First-principles data

Formula & Space group & Method & Remark & Mean atomic volume [Å3/atom] & experiment \\
\hline
AsGa₃P₂ & I4̄m2, #119 & PET-MAD-S 1.6 (machine-learned potential) & - & 21.1 & - \\
Pd₄S₄Se₃Te & P1, #1 & GGA-PBEsol & - & 20.7 & - \\
rutile stannic oxide & - & PET-OMat-S (machine-learned potential) & - & 12.6 & volume = 11.92 Å³/atom (diffraction) \\
Sc2PBrCl2 & P4/mmm & GGA-PBE & - & 23.9 & - \\
CSi₃ & P4̄m2, #115 & GGA-PBEsol & - & 14.6 & - \\
Tl2SrPbI6 & C2/m & r²SCAN & - & 43.0 & - \\
C₄Ge₃Si₅ & Pm, #6 & GGA-PBEsol & - & 13.7 & - \\
NbTi₃ & I4/mmm, #139 & SevenNet-0 (machine-learned potential) & - & 17.6 & - \\
In5GaAs3Sb3 & Pm & GGA-PBEsol & - & 30.4 & - \\
nickel & Fm3̄m, #225 & PET-OMat-S (machine-learned potential) & - & 10.8 & volume = 10.94 Å³/atom (293 K, diffraction) \\
FeMnP₂ & Pmn2₁, #31 & GGA-PBEsol & - & 11.0 & - \\
Ca₂H₆Os & Fm3̄m, #225 & PET-MAD-S 1.6 (machine-learned potential) & - & 10.4 & - \\
FeNi₂ & I4/mmm, #139 & GGA-PBE & - & 11.2 & - \\
BiFeTa & F4̄3m, #216 & GGA-PBEsol & - & 18.1 & - \\
AlCo₂Ga & P4/mmm, #123 & DFT-LDA & - & 11.0 & - \\
KBa & Pm-3m & GGA-PBEsol & doubtful & 65.1 & - \\
C₅Ge₅SiSn & Pm, #6 & PBE+D3(BJ) & - & 14.2 & - \\
Al₃In₂Mg₃O₁₂Sc & Cm, #8 & SevenNet-0 (machine-learned potential) & - & 11.4 & - \\
Ba₂LaNbO₆ & C2/m, #12 & GGA-PBE & - & 16.5 & volume = 16.10 Å³/atom (diffraction) \\
AlGa₄P₄Sb & Cm, #8 & PET-MAD-S 1.6 (machine-learned potential) & - & 21.8 & - \\
KRbSe₃ & Cm, #8 & GGA-PBEsol & - & 30.6 & - \\
NaO₆SbSr₃ & R3̄c, #167 & SevenNet-0+D3(BJ) (machine-learned potential) & - & 14.6 & - \\
ScGa2 & Fd-3m & PET-OMAD-S (machine-learned potential) & - & 17.0 & ScGa2 (Imma): volume = 18.06 Å³/atom (diffraction) \\
La₃Sc & Imm2, #44 & GGA-PBEsol & - & 31.6 & - \\
C₄GeSi₂Sn₃ & P1, #1 & GGA-PBE & - & 15.6 & - \\
CdHgSSe & R3m, #160 & SevenNet-0 (machine-learned potential) & - & 28.4 & - \\
rubidium metaarsenite & Pbcm, #57 & MACE-MPA-0+D3(BJ) (machine-learned potential) & - & 19.6 & volume = 19.13 Å³/atom (diffraction) \\
Cl₆CsMg₂Rb & P6̄m2, #187 & PBE+D3(BJ) & - & 27.7 & - \\
ZrCl4 & P2/c & optB88-vdW & - & 27.0 & volume = 27.82 Å³/atom (diffraction) \\
AlF₉FeGa & P3m1, #156 & PET-OMat-S (machine-learned potential) & - & 13.6 & - \\
MoTa₆ & C2/m, #12 & GGA-PBEsol & - & 17.3 & - \\
CrN₃TiZr & Imm2, #44 & GGA-PBE & - & 10.3 & - \\